formula  symmetry  case  experiment  theory  remark  result
Hf2Zr3Ti2N7  C2/m  -3% uniaxial strain along [001]  -  GGA-PBEsol  -  volume 10.9 Å³/atom
W6C5  C2/m  -  -  GGA-PBEsol  -  volume 10.8 Å³/atom
CrFeO3  R32  -  -  PET-OMat-S (machine-learned potential)  -  volume 10.4 Å³/atom
Sn3Si5  Pmm2  -  -  GFN1-xTB (tight binding)  without LO-TO splitting  top optical phonon 470 cm-1
CdSnO2  Imma  -  -  PBE+D3(BJ)  doubtful  hole mass (harmonic mean over directions) 0.439 m_e
ThRu2Ge2  I4/mmm  -  -  r²SCAN  -  volume 18.2 Å³/atom
trigonal ClCo2N  P3m1  -  -  PET-OMat-S (machine-learned potential)  -  volume 12.9 Å³/atom
ScNbS4  P2/m  -  -  GGA-PBEsol  -  density of states within about 0.2 eV of the Fermi level 0.141 states/eV per atom
Ga2Al3As4Bi  R3m  -  -  SevenNet-0 (machine-learned potential)  -  volume 25.2 Å³/atom
orthorhombic Cd9InMn4  Cmcm  -  -  GGA-PBE  -  largest spin moment on one atom 3.550 μB
HfZrO4  Pc  -  -  r²SCAN  -  volume 11.2 Å³/atom
trigonal Al3AsPSb  P3m1  biaxially strained by -1.5% in the (0001) plane  -  r²SCAN  -  strain normal to the (0001) plane 0.746 %
14H-SiC  P3m1  -  SiC (α, P63mc): band gap 3.02 eV (indirect)  HSEsol  -  computed band gap 2.66 eV
body-centered cubic Co  -  -  Co (Fm-3m): volume 11.17 Å³/atom (diffraction)  GGA-PBEsol  -  volume 10.5 Å³/atom
orthorhombic CoCuSb6  Pmn21  [010] axis strained uniaxially by +4.5%  -  PBE+D3(BJ)  -  lattice constant a 3.992 Å; lattice constant b 8.605 Å; lattice constant c 10.52 Å; density 7.841 g/cm³; mean distance to the nearest neighbour 2.650 Å; shortest distance from Co to its first shell of neighbours 2.589 Å
C  -  sheet, +0.5% uniaxial strain in its plane, at right angles to a shortest lattice vector  -  LDA  -  lowest optical phonon at the zone centre (negative if imaginary) 894.1 cm⁻¹
body-centered tetragonal OZn  -  biaxially strained by +0.5% in the (001) plane  unstrained OZn (P63mc): highest zone-centre phonon 551.7 cm⁻¹ (single crystal, 10 K, inelastic neutron scattering)  GGA-PBE  without LO-TO splitting  top optical phonon 549 cm-1
orthorhombic ordered CsSn0.5Ge0.5Br1.5Cl1.5  Pmmm  biaxially strained by +3% in the (001) plane  -  GGA-PBEsol  -  mean in-plane stress, positive in tension 1.603 GPa
Ga3ScO6  R3  -  -  r²SCAN  -  energy of formation -2.49 eV/atom
GeSi7  Pm  -2.4% uniaxial strain along [001]  -  AM05  doubtful: the gap is so narrow that the bands may be crossed or inverted  computed smallest direct gap 0.095 eV
monoclinic In2S3  Cc  -  In2S3 (β, I41/amd): smallest direct gap 2.03 eV (300 K, optical)  GGA-PBEsol  -  computed smallest direct gap 1.532 eV
Ge5SiN8  I-4  -  -  GGA-PBEsol  -  shear modulus (Hill average) 106.4 GPa; Young's modulus (Hill average) 271.9 GPa; elastic constant C11 280.8 GPa; elastic constant C12 163.9 GPa; elastic constant C13 163.1 GPa
tetragonal GeMnPt  P42/mmc  -  -  r²SCAN  -  density of states within about 0.2 eV of the Fermi level 0.351 states/eV per atom; spin polarisation near the Fermi level 3.70 %; largest spin moment on one atom 4.149 μB
cubic CuInK  F-43m  in the KPtIn lattice  -  GGA-PBE  -  density of states within about 0.2 eV of the Fermi level 0.555 states/eV per atom; mean Fermi velocity 6.339 10⁵ m/s